DFT results

Be9Zn3As4Te6 (C222), neutral Te vacancy, Te-rich / DFT-r2SCAN / E_form 4.39 eV
orthorhombic GaLaO3 (Pnma, no. 62), (112) face / DFT-r2SCAN / surface energy γ 1.24 J m-2
lithium tantalum nitride LiTa2N3 (P3112, no. 151) / DFT-r2SCAN / atomic volume 9.9 Å^3/atom
UAl3 (Pm-3m) / DFT-r2SCAN / transport spin polarization (negative if minority spins dominate) 0.00 % / smallest principal plasma frequency 4.83 eV / ωp (maximum over directions) 4.83 eV / product of bulk resistivity and electron mean free path 13.7 10⁻¹⁶ Ω m² / best-axis resistivity scaling figure of merit ρ0 × λ 13.7 10⁻¹⁶ Ω m² / resistivity × electron MFP, worst axis 13.7 10⁻¹⁶ Ω m²
NaCl-type CaSe / r2SCAN+rVV10 / formation energy per atom -2.34 eV per atom; vs experiment: formation enthalpy -88 kcal/mol, or -1.91 eV/atom (298 K)
hafnium tin germanide Hf15SnGe16 (Cm, no. 8) / DFT-r2SCAN / ρ 11.10 g cm⁻³ / energy above the lowest-energy combination of other phases 94 meV/atom / cohesive energy 5.58 eV per atom / density of states at the Fermi level 0.28 per eV per atom
defect pyrochlore TaCsTeO6 (Imma, no. 74) / DFT-HSE06 / formation energy per atom -2.01 eV per atom
scandium vanadium oxide ScVO4 (C2/m, no. 12), (110) face / HSE06, as a correction to r2SCAN+rVV10 / IP_HSE06 7.78 eV / electron affinity χ of the lowest-energy surface calculated with HSE06 3.38 eV
HoCuO2 (P21/c) / r2SCANh / ρ 8.03 g cm⁻³
Y2ReIr3 intermetallic (R-3m, no. 166) / DFT-r2SCAN / atomic volume 18.1 Å^3/atom
copper titanium telluride Cu3TiTe4 (P-43m, no. 215) / r2SCAN+rVV10 / atomic volume 25.1 Å^3/atom
gallium arsenide GaAs / DD-RSH-CAM with spin-orbit coupling / computed bandgap energy 1.42 eV; vs experiment: band gap 1.42 eV (zincblende, 300 K, spectroscopic ellipsometry)
barium silver arsenide Ba2AgAs (Fm-3m, no. 225) / r2SCAN+rVV10 / magnetization M 0.00 μB/atom
PrAlO3 (R-3c) / DFT-r2SCAN / bulk modulus 206 GPa
cesium lanthanum ruthenium arsenide CsLaRu4As4 (P4/mmm, no. 123) / DFT-r2SCAN / bulk modulus 67 GPa
Cs3RbSO4Te (Pmc21, no. 26) / DFT-HSE06 / computed minimum vertical gap between the valence and conduction bands 3.20 eV / ρ 3.97 g cm⁻³ / energy above the lowest-energy combination of other phases 8 meV/atom